Ge₂ScGaSe₅ in P3m1, trigonal by LDA → computed energy band gap 0.00 eV
Ti₄CN in I4̄m2, tetragonal, +0.5% biaxial strain in the (001) plane by rSCAN → density of states within about 0.2 eV of the Fermi energy 0.494 states/eV per atom, ΔE vs. the undeformed cell 0.879 meV per atom, average in-plane stress (tensile positive) 2.307 GPa
VW₃S₈ in Pmm2, orthorhombic, -1.6% uniaxial strain along [100] by GFN1-xTB (tight binding) → V/N 16.3 A^3/atom
AuCuSnSb in P3m1 by PET-MAD-S 1.6 (machine-learned potential) → Voigt–Reuss–Hill shear modulus 28.96 GPa, Hill-averaged Young's modulus 77.93 GPa, C11 122.2 GPa, C12 68.67 GPa, C13 57.20 GPa, C33 147.1 GPa
PdHfTe₄ in P2/m, monoclinic by rev-vdW-DF2 → V/N 29.2 A^3/atom
Pb₂KRbI₆ in P4/mmm, tetragonal by PBEsol → harmonic mean of the directional hole effective masses 0.114 m_0
cubic perovskite BiAlO₃ in Pm3̄m, cubic, at 2.5 GPa by r2SCAN+SOC → effective mass of electrons 0.22 m_0
FeInCo₄O₇ in P6₃/mmc, hexagonal by PBE+U → magnetic moment per atom 0.00 μB per atom
rutile GeO2 in P42/mnm, +0.75% biaxial strain in the (001) plane by PBE (remark: doubtful) → static dielectric constant 16.1; vs expt.: unstrained GeO2 (P42/mnm): static permittivity = 14.5 (single crystal, in the basal plane, infrared reflectance)
ZrPbO₃ in Amm2, orthorhombic, +1% biaxial strain in the (001) plane by PBE → lattice parameter a 4.207 Å, unit-cell parameter b 5.986 Å, c 6.025 Å, theoretical density 7.584 g/cm³, average nearest-neighbor distance ⟨dNN⟩ 2.119 Å, d_min(Pb–first shell) 2.375 Å; vs expt.: ZrPbO3 (Amm2): a = 4.134, b = 5.89, c = 5.897 Å (diffraction, on the paper's own axes); unstrained ZrPbO3 (Pbam): density = 8.3 g/cm³
W2MoO9 in Cmmm by PBEsol → maximum first-shell O–neighbour separation r_max 1.908 Å
AlInO₃ in Cm, monoclinic by PBEsol → heat of formation -2.25 eV atom⁻¹
TiCs₃F₇ in P4/mbm, tetragonal, +2.4% biaxial strain in the (001) plane by PBE (remark: doubtful) → harmonic mean of the directional hole effective masses 3.352 m_0
Ru₂LaP₂ in I4/mmm, tetragonal, -1.2% biaxial strain in the (110) plane by WC → density of states within about 0.2 eV of the Fermi energy 0.491 states/eV per atom, ΔE vs. the undeformed cell 4.454 meV per atom, average in-plane stress (tensile positive) -3.474 GPa
Ga2Al4NSb5 in P3m1 by PBEsol → V/N 26.1 A^3/atom
NiK₂O₂ in I4/mmm, tetragonal, -1.2% biaxial strain in the (001) plane by PBEsol → frequency of the lowest Γ-point optical mode (negative values denote imaginary frequencies) 92.17 cm⁻¹